{"compound": "Ti3Ir2CuGaAl2", "space_group": "Amm2", "method": "r²SCAN+D3(BJ)-ATM", "volume [Å³/atom]": 14.7}
{"compound": "CuNiO2", "space_group": "C2/m", "system": "ε_biax = -1% in the (001) plane", "method": "DFT (PBEsol)", "volume [Å³/atom]": 9.2}
{"compound": "Ca3Ga2O6", "space_group": "I4/mmm", "system": "under 3 GPa pressure", "method": "MS-PBEl", "volume [Å³/atom]": 12.4}
{"compound": "Ga3AlNSb2As", "space_group": "Pm", "method": "DFT (r2SCAN)", "volume [Å³/atom]": 21.8}
{"compound": "Ca2ThS4", "space_group": "Cmmm", "system": "-3% uniaxial strain along [001]", "method": "PET-MAD-S 1.6 (machine-learned potential)", "volume [Å³/atom]": 27.3}
{"compound": "TiSiC2", "space_group": "P3m1", "system": "under 3 GPa pressure", "method": "DFT (r2SCAN)", "volume [Å³/atom]": 11.5}
{"compound": "Mn3Co4Ge2", "space_group": "P-3m1", "method": "PET-OMat-S (machine-learned potential)", "volume [Å³/atom]": 11.9}
{"compound": "H3OCl", "space_group": "R3m", "method": "SevenNet-l3i5+D3(BJ) (machine-learned potential)", "volume [Å³/atom]": 11.5}
{"compound": "KLi5H4At2", "space_group": "C222", "method": "PET-MAD-S 1.6 (machine-learned potential)", "volume [Å³/atom]": 17.6}
{"compound": "ordered Ge0.25Si0.75", "space_group": "R-3", "method": "Tersoff (force field)", "volume [Å³/atom]": 19.0}
{"compound": "KLi4NBr2", "space_group": "R-3m", "method": "DFT (PBEsol)", "volume [Å³/atom]": 17.8}
{"compound": "Rb2CaMgSb2", "space_group": "P-4m2", "method": "DFT (LDA)", "volume [Å³/atom]": 34.6}
{"compound": "BaZn4GeSi2", "space_group": "P4/mmm", "method": "HISS+SOC", "volume [Å³/atom]": 19.4}
{"compound": "Bi2O2Se", "space_group": "I4/mmm", "system": "+0.5% uniaxial strain along [100]", "method": "AM05", "volume [Å³/atom]": 18.3, "lab value": "unstrained Bi2O2Se (I4/mmm): volume = 18.49 Å³/atom (diffraction)"}
{"compound": "SrAg2GeP", "space_group": "I4mm", "method": "DFT (PBEsol)", "volume [Å³/atom]": 20.0}
{"compound": "TiSnPtS6", "space_group": "R3", "method": "vdW-DF-C09", "volume [Å³/atom]": 20.1}
{"compound": "ScPd2Zn3", "space_group": "P6/mmm", "method": "hybrid DFT (HSE06)", "volume [Å³/atom]": 16.3}
{"compound": "TaAl2", "space_group": "P6_222", "system": "under 10 GPa pressure", "method": "MS-PBEl", "volume [Å³/atom]": 15.6}
{"compound": "Ba4ZnCuO6", "space_group": "C2/m", "method": "DFT (r2SCAN)", "volume [Å³/atom]": 17.4}
{"compound": "PbMgC2O6", "space_group": "R-3", "method": "DFT (PBEsol)", "volume [Å³/atom]": 11.6}
{"compound": "CsLiMnTe2", "space_group": "I-4m2", "method": "DFT (r2SCAN)", "remark": "not the ground state", "volume [Å³/atom]": 33.1}
{"compound": "TaZr2", "space_group": "P6/mmm", "method": "DFT (LDA)", "volume [Å³/atom]": 19.7}
{"compound": "Hf2GaZn3", "space_group": "R-3m", "method": "DFT (PBEsol)", "volume [Å³/atom]": 15.9}
{"compound": "BaSr3Ag4P2As2", "space_group": "Cm", "method": "PET-OMat-S (machine-learned potential)", "volume [Å³/atom]": 25.4}
{"compound": "AlScIrPt", "space_group": "F-43m", "method": "DFT (LDA)", "volume [Å³/atom]": 14.9}
{"compound": "LuHfSbO6", "space_group": "P312", "method": "SevenNet-0+D3(BJ) (machine-learned potential)", "volume [Å³/atom]": 12.8}
{"compound": "CdHg3TeSe3", "space_group": "Cm", "method": "DFT (PBEsol)", "volume [Å³/atom]": 30.0}
{"compound": "PbZnSnS3", "space_group": "P3m1", "method": "DFT (PBEsol)", "volume [Å³/atom]": 21.7}
{"compound": "emplectite CuBiS2", "method": "PET-MAD-S 1.6 (machine-learned potential)", "volume [Å³/atom]": 22.1, "lab value": "volume = 21.85 Å³/atom (diffraction)"}
{"compound": "Li6BiSb", "space_group": "P4/mmm", "method": "DFT (LDA)", "volume [Å³/atom]": 17.1}
{"compound": "TlTaF6", "space_group": "R-3m", "method": "DFT (r2SCAN)", "volume [Å³/atom]": 16.9}
{"compound": "InGaP2", "space_group": "Cmmm", "system": "at 3 GPa", "method": "DFT (LDA)", "volume [Å³/atom]": 22.6}